DFT results

- Mg$_{2}$NbPd$_{3}$ (P4/mmm, tetragonal): HSE06 bulk modulus 128 GPa
- Ta$_{2}$S$_{5}$ (C2/c, monoclinic): PET-OMat-S (machine-learned potential) lowest q = 0 optical phonon frequency ν$_{opt}$ (minus sign if imaginary) 44.07 cm-1
- Sn$_{2}$Pb$_{3}$Se$_{2}$Te$_{3}$ (R3m, rhombohedral), [1-100] axis strained uniaxially by -0.8%: PBEsol0 calculated bandgap energy 0.8 eV
- SrRh$_{2}$Sn$_{2}$ (I4/mmm, tetragonal), lattice fixed to that of SrAg$_{2}$Sn$_{2}$: HSE06 calculated bandgap energy 0.0 eV
- Y$_{6}$Al$_{2}$N (Fm-3m, cubic): WC density of states within about 0.2 eV of the Fermi energy 0.730 states/eV per atom
- cotunnite HfO$_{2}$ (Pnma, orthorhombic), [010] axis strained uniaxially by -3%: PBEsol static ε$_{r}$ 25; vs measured: HfO2 (phase not stated): static permittivity 25 (gate dielectric)
- RbNa$_{2}$TeF (P4/mmm, tetragonal): SevenNet-0 (machine-learned potential) modulus of rigidity (Hill average) 10.91 GPa, modulus of elasticity (Hill average) 28.61 GPa, elastic tensor component C$_{11}$ 43.39 GPa, elastic tensor component C$_{12}$ 27.19 GPa, elastic tensor component C$_{13}$ 9.48 GPa, elastic tensor component C$_{33}$ 49.65 GPa
- Ru$_{3}$Cu$_{2}$Al$_{5}$ (P4/mmm, tetragonal): PBEsol bulk modulus 175 GPa
- BaCuSn$_{3}$ (I4mm, tetragonal): PET-MAD-S 1.6 (machine-learned potential) average volume per atom 27 A^3/atom
- Ni$_{6}$SnSb (P-6m2, hexagonal): PET-OMat-S (machine-learned potential) modulus of rigidity (Hill average) 58.85 GPa, modulus of elasticity (Hill average) 158.1 GPa, maximum zone-centre phonon frequency ω$_{max}$ of the modelled cell 259.2 cm-1, E$_{mix}$ (ref. Ni$_{3}$Sn and Ni$_{3}$Sb, both P63/mmc) -4.35 meV per atom, Poisson's ratio (Voigt–Reuss–Hill average) 0.343, longitudinal sound speed in the polycrystalline material 5.082 km/s
- Ge$_{4}$AsP$_{3}$ (I4mm, tetragonal): PBEsol average volume per atom 18 A^3/atom
- K$_{2}$CdThS$_{4}$ (P2/m, monoclinic): HSE06 directionally averaged hole effective mass (harmonic mean) 0.786 mₑ
- Cd5Sn3Se8 (R-3m), -3% biaxial strain in the (0001) plane: PET-OMat-S (machine-learned potential) E$_{strained}$ − E$_{unstrained}$ 11.47 meV per atom, mean in-plane normal stress in the tension-positive convention -2.499 GPa
- HfTiCu (I4mm, tetragonal): PET-OMat-S (machine-learned potential) modulus of rigidity (Hill average) 52.07 GPa, modulus of elasticity (Hill average) 135.8 GPa, elastic tensor component C$_{11}$ 184.9 GPa, elastic tensor component C$_{12}$ 64.01 GPa, elastic tensor component C$_{13}$ 96.00 GPa, elastic tensor component C$_{33}$ 156.9 GPa
- Y$_{3}$Sc$_{2}$InN$_{6}$ (C2/m, monoclinic), [010] axis strained uniaxially by +3.6%: PBEsol lowest q = 0 optical phonon frequency ν$_{opt}$ (minus sign if imaginary) -165.5 cm-1
- MgZnSi$_{2}$As$_{4}$ (Pc, monoclinic): M06-SX calculated bandgap energy 2.0 eV
- Cu$_{2}$InGaO$_{4}$ (Pmma, orthorhombic): r²SCANh calculated bandgap energy 1.6 eV
- HfNb$_{2}$CN$_{2}$ (I4mm, tetragonal): HSE12s+SOC density of states within about 0.2 eV of the Fermi energy 0.243 states/eV per atom
- Au$_{2}$InAlS$_{2}$Se$_{2}$ (C2, monoclinic), biaxially strained by -3% in the (010) plane: r²SCAN (remark: without LO-TO splitting) top zone-centre optical mode 465 cm-1
- Hf2InN (P63/mmc): MS-B86bl density of states within about 0.2 eV of the Fermi energy 0.350 states/eV per atom
- Pd$_{5}$Ge (C2/m, monoclinic): r²SCAN average volume per atom 15 A^3/atom
- Ni$_{2}$CuAl (I4/mmm, tetragonal), (001) plane strained biaxially by +1%, remaining dimensions unchanged: r²SCAN density of states within about 0.2 eV of the Fermi energy 0.309 states/eV per atom, average Fermi velocity 7.056 10⁵ m/s, E$_{strained}$ − E$_{unstrained}$ 2.746 meV per atom, mean in-plane normal stress in the tension-positive convention 3.753 GPa
- A15 V$_{3}$Pt, biaxially strained by +2.4% in the (001) plane: PBEsol average volume per atom 14 A^3/atom; vs measured: unstrained V3Pt (Pm-3n): volume 13.89 Å³/atom (diffraction)
- Cd$_{2}$VO$_{4}$ (C2/m, monoclinic): HSE12 bulk modulus 141 GPa